Cu1 La2 Mg3 (Pmm2) was studied in PET-OMAD-S (machine-learned potential), where its average volume per atom equals 25 Å^3/atom. Pb2ZnS3 (Cmcm) was studied in DFT-r2SCAN, where its average volume per atom equals 24 Å^3/atom. SbAlO3 (Pm-3m) was studied in DFT-r2SCAN, where its average volume per atom equals 10 Å^3/atom. GaAlB3N5 (R3m) was studied in PET-MAD-S 1.6 (machine-learned potential), where its average volume per atom equals 8 Å^3/atom. Within DFT-PBEsol, Mg1 Se1 Te3 Zn3 (Amm2) is found to have an average volume per atom of 28 Å^3/atom. Al1 K1 S2 (C2) was studied in DFT-PBEsol, where its average volume per atom equals 30 Å^3/atom. Within DFT-HSE06, O1 S3 Si2 (C2) (+3% (010) biaxial strain) is found to have an average volume per atom of 22 Å^3/atom. Pb3 S2 Se2 Sn1 (R-3m) was studied in DFT-HSE06, where its average volume per atom equals 27 Å^3/atom. Within DFT-r2SCAN, Cu2 S1 Te3 Tl2 (C2) is found to have an average volume per atom of 29 Å^3/atom. Within DFT-HSE06, Al1 Ru2 Sc2 (Immm) is found to have an average volume per atom of 17 Å^3/atom. As1 Ga4 N3 (P3m1) (-1.5% (10-10) biaxial strain) was studied in DFT-r2SCAN, where its average volume per atom equals 14 Å^3/atom. Ga1 Pd6 Y1 (P4/mmm) was studied in DFT-r2SCAN, where its average volume per atom equals 16 Å^3/atom. Within DFT-PBEsol, Co1 Ga1 Pt1 Ti1 (I-4m2) (P = 8 GPa) is found to have an average volume per atom of 13 Å^3/atom. Within PET-OMAD-S (machine-learned potential), Mg5Cu (P-62m) is found to have an average volume per atom of 20 Å^3/atom. Within MS2, Al1 Ga1 N2 (R3m) is found to have an average volume per atom of 11 Å^3/atom. Within DFT-r2SCAN, chalcopyrite ZnSnN2 (P = 7.5 GPa) is found to have an average volume per atom of 13 Å^3/atom. Ag1 Cl1 (P63/mmc) was studied in DFT-PBEsol, where its average volume per atom equals 20 Å^3/atom. When Ag1 Cl1 (Fm-3m) is measured, the volume is 21.33 Å³/atom (diffraction). Nb2 Ni1 Os1 Sn2 (I-42d) was studied in DFT-PBEsol, where its average volume per atom equals 19 Å^3/atom. Within DFT-r2SCAN, Mg1 O2 Zn1 (P-4m2) (P = 10 GPa) is found to have an average volume per atom of 11 Å^3/atom. Within PET-OMAD-S (machine-learned potential), Cd1 Hg3 Se1 Te3 (R3m) is found to have an average volume per atom of 33 Å^3/atom. Within PET-OMAD-S (machine-learned potential), Hg2 Se3 Te1 Zn2 (Pm) is found to have an average volume per atom of 27 Å^3/atom. Ag4 Au1 (I4/m) (P = 2.5 GPa) was studied in r²SCAN+SOC, where its average volume per atom equals 17 Å^3/atom. Within DFT-PBEsol, Rb3Cr3SeS5 (Cm) is found to have an average volume per atom of 21 Å^3/atom. Si5 Sn1 (C2/m) was studied in DFT-HSE06, where its average volume per atom equals 22 Å^3/atom. Heusler HfPd2Sn (Fm-3m) (+1.6% (001) biaxial strain) was studied in BEEF-vdW, where its average volume per atom equals 18 Å^3/atom. Hg2 Se1 Te2 Zn1 (Imm2) (P = 1.5 GPa) was studied in PET-OMat-S (machine-learned potential), where its average volume per atom equals 31 Å^3/atom. Within DFT-PBEsol, Ga1 La4 Mg3 (R-3m) is found to have an average volume per atom of 28 Å^3/atom. In1 Rb1 S4 Y2 (P-6m2) (+1% (11-20) biaxial strain) was studied in DFT-PBEsol, where its average volume per atom equals 26 Å^3/atom. Within DFT-PBEsol, Sc2 Se2 Te1 (Immm) is found to have an average volume per atom of 26 Å^3/atom. Within optPBE-vdW, Nb3 Pd1 (Pm-3n) is found to have an average volume per atom of 18 Å^3/atom. Cu1 Fe3 (I4/mmm) was studied in DFT-r2SCAN, where its average volume per atom equals 12 Å^3/atom. Within DFT-r2SCAN, C6 La1 Rh3 Y2 (C2) is found to have an average volume per atom of 14 Å^3/atom.